Calculated properties

Ba2SrZr3O9 (barium strontium zirconium oxide) (P4/mmm, no. 123) by rigid-ion Morse (force field) -> Voigt–Reuss–Hill shear modulus 102.5 GPa, aggregate Young's modulus Y (VRH) 258.5 GPa, C11 383.1 GPa, C12 80.09 GPa, C13 79.12 GPa, C33 383.6 GPa
γ-Ge3N4 by PBE -> Voigt–Reuss–Hill shear modulus 157.7 GPa, aggregate Young's modulus Y (VRH) 379.1 GPa, C11 346.8 GPa, C12 145.0 GPa, C44 212.7 GPa; vs experiment: shear modulus 188 GPa (laser ultrasonics)
Ga3PBiSb (Imm2, no. 44) by PET-OMat-S (machine-learned potential) -> Voigt–Reuss–Hill shear modulus 28.09 GPa, aggregate Young's modulus Y (VRH) 70.31 GPa
ordered GaP0.5As0.5 (P3m1, no. 156) by GFN1-xTB (tight binding) -> Voigt–Reuss–Hill shear modulus 34.14 GPa, aggregate Young's modulus Y (VRH) 86.78 GPa, C11 113.1 GPa, C12 44.75 GPa, C13 29.98 GPa, C33 132.9 GPa
HgZn2SeTe2 (I-4m2, no. 119) by Stillinger-Weber (force field) -> Voigt–Reuss–Hill shear modulus 20.65 GPa, aggregate Young's modulus Y (VRH) 55.19 GPa, C11 76.33 GPa, C12 39.39 GPa, C13 48.35 GPa, C33 82.57 GPa
Co2PdNi4 intermetallic (R-3m, no. 166) by PET-OMat-S (machine-learned potential) -> Voigt–Reuss–Hill shear modulus 90.34 GPa, aggregate Young's modulus Y (VRH) 231.4 GPa, C11 326.1 GPa, C12 124.7 GPa, C13 87.33 GPa, C33 333.3 GPa
ordered As2S1.5Te1.5 (P2/m, no. 10) by PBE+D3(BJ) -> Voigt–Reuss–Hill shear modulus 27.33 GPa, aggregate Young's modulus Y (VRH) 67.46 GPa
Sc3AlN4 (Pm), on the lattice of In3AlN4 by PBEsol -> Voigt–Reuss–Hill shear modulus 56.76 GPa, aggregate Young's modulus Y (VRH) 146.7 GPa, Poisson's ratio from the Hill-averaged bulk and shear moduli 0.293, longitudinal wave velocity of the polycrystalline aggregate 7.767 km s⁻¹, polycrystalline shear wave velocity 4.205 km s⁻¹
ordered W0.5Mo0.5S2 (P-6m2, no. 187) by r²SCAN+rVV10 -> Voigt–Reuss–Hill shear modulus 41.39 GPa, aggregate Young's modulus Y (VRH) 100.6 GPa, C11 244.2 GPa, C12 60.21 GPa, C13 10.14 GPa
MgCr2O4 (Fd-3m), on the lattice of MgTi2O4 by PBEsol -> Voigt–Reuss–Hill shear modulus 74.41 GPa, aggregate Young's modulus Y (VRH) 193.0 GPa, C11 227.6 GPa, C12 123.9 GPa, C44 94.78 GPa, largest single-site spin moment (m_max) 2.430 Bohr magnetons; vs experiment: unstrained MgCr2O4 (spinel, Fd-3m): ordered moment 2.2 μB (for Cr)
SnSi4 (C2/m), on the lattice of GeSi4 by PBEsol -> Voigt–Reuss–Hill shear modulus 47.86 GPa, aggregate Young's modulus Y (VRH) 126.0 GPa, Poisson's ratio from the Hill-averaged bulk and shear moduli 0.317, longitudinal wave velocity of the polycrystalline aggregate 6.906 km s⁻¹, polycrystalline shear wave velocity 3.578 km s⁻¹, Θ_D (elastic) 435.5 K
InAlAsSb (Pmm2) by MACE-MPA-0 (machine-learned potential) -> Voigt–Reuss–Hill shear modulus 22.67 GPa, aggregate Young's modulus Y (VRH) 59.35 GPa
bunsenite (NiO) by r²SCAN+rVV10 (remark: not the ground state) -> Voigt–Reuss–Hill shear modulus 100.7 GPa, aggregate Young's modulus Y (VRH) 262.4 GPa, largest single-site spin moment (m_max) 1.668 Bohr magnetons, Poisson's ratio from the Hill-averaged bulk and shear moduli 0.303; vs experiment: shear modulus 84 GPa (298 K, fully dense), Young's modulus 231.9 GPa (single crystal, 298 K), ordered moment 2 μB (for Ni, bulk), Poisson's ratio 0.28 (single crystal, 298 K)
LiBiO3 (R-3c) by SevenNet-l3i5 (machine-learned potential) -> Voigt–Reuss–Hill shear modulus 54.08 GPa, aggregate Young's modulus Y (VRH) 136.6 GPa, C11 175.0 GPa, C12 64.85 GPa, C13 64.13 GPa, C33 133.8 GPa
Cd2MgSe3 (P3m1) by PET-OMAD-S (machine-learned potential) -> Voigt–Reuss–Hill shear modulus 13.48 GPa, aggregate Young's modulus Y (VRH) 37.06 GPa, C11 72.01 GPa, C12 40.86 GPa, C13 35.87 GPa, C33 74.37 GPa
Ti2TaCo6Al3 (Pmm2) by EAM (force field) -> Voigt–Reuss–Hill shear modulus 45.68 GPa, aggregate Young's modulus Y (VRH) 124.0 GPa
Mg2Ge (magnesium germanide) (Fm-3m, no. 225), using the Mg2Sn cell parameters by LDA -> Voigt–Reuss–Hill shear modulus 32.09 GPa, aggregate Young's modulus Y (VRH) 69.38 GPa, C11 78.23 GPa, C12 2.27 GPa, C44 28.68 GPa; vs experiment: unstrained Mg2Ge (Fm-3m): shear modulus 46.8 GPa (Voigt average from measured stiffnesses), C11 117.9 GPa (sound velocities), C12 23 GPa (sound velocities), C44 46.5 GPa (sound velocities)
HfWMo2N4 (hafnium tungsten molybdenum nitride) (P2/m, no. 10) by PET-OMat-S (machine-learned potential) -> Voigt–Reuss–Hill shear modulus 191.9 GPa, aggregate Young's modulus Y (VRH) 479.0 GPa, Poisson's ratio from the Hill-averaged bulk and shear moduli 0.248, longitudinal wave velocity of the polycrystalline aggregate 6.901 km s⁻¹, polycrystalline shear wave velocity 3.994 km s⁻¹, Θ_D (elastic) 602.2 K
In2GaPAs2 (Imm2, no. 44) by MACE-MPA-0 (machine-learned potential) -> Voigt–Reuss–Hill shear modulus 25.66 GPa, aggregate Young's modulus Y (VRH) 67.19 GPa, Poisson's ratio from the Hill-averaged bulk and shear moduli 0.309, calculated Vickers hardness (empirical relation) 3.875 GPa, longitudinal wave velocity of the polycrystalline aggregate 4.315 km s⁻¹, polycrystalline shear wave velocity 2.268 km s⁻¹
Y4GaN5 (yttrium gallium nitride) (R-3m, no. 166) by PET-MAD-S 1.6 (machine-learned potential) -> Voigt–Reuss–Hill shear modulus 84.00 GPa, aggregate Young's modulus Y (VRH) 214.0 GPa, C11 285.4 GPa, C12 114.8 GPa, C13 76.44 GPa, C33 314.3 GPa
ordered InGa0.5Al0.5O3 (Cm, no. 8) by MACE-MPA-0+D3(BJ) (machine-learned potential) -> Voigt–Reuss–Hill shear modulus 45.25 GPa, aggregate Young's modulus Y (VRH) 123.6 GPa
NiCuAl3 intermetallic (P-3m1, no. 164) by EAM (force field) -> Voigt–Reuss–Hill shear modulus 10.36 GPa, aggregate Young's modulus Y (VRH) 29.90 GPa, C11 103.9 GPa, C12 98.12 GPa, C13 64.13 GPa, C33 126.6 GPa
IrCuAl2 intermetallic (P4/mmm, no. 123) by PET-OMat-S (machine-learned potential) -> Voigt–Reuss–Hill shear modulus 63.71 GPa, aggregate Young's modulus Y (VRH) 168.6 GPa, C11 237.5 GPa, C12 109.3 GPa, C13 143.3 GPa, C33 173.4 GPa
NbN (niobium nitride) (I41md, no. 109) by PBE -> Voigt–Reuss–Hill shear modulus 232.8 GPa, aggregate Young's modulus Y (VRH) 560.0 GPa, C11 687.5 GPa, C12 143.1 GPa, C13 139.4 GPa; vs experiment: NbN (hexagonal epsilon, P63/mmc): shear modulus 201 GPa (ceramic, 300 K, ultrasonic measurements); NbN (phase not stated): Young's modulus 493 GPa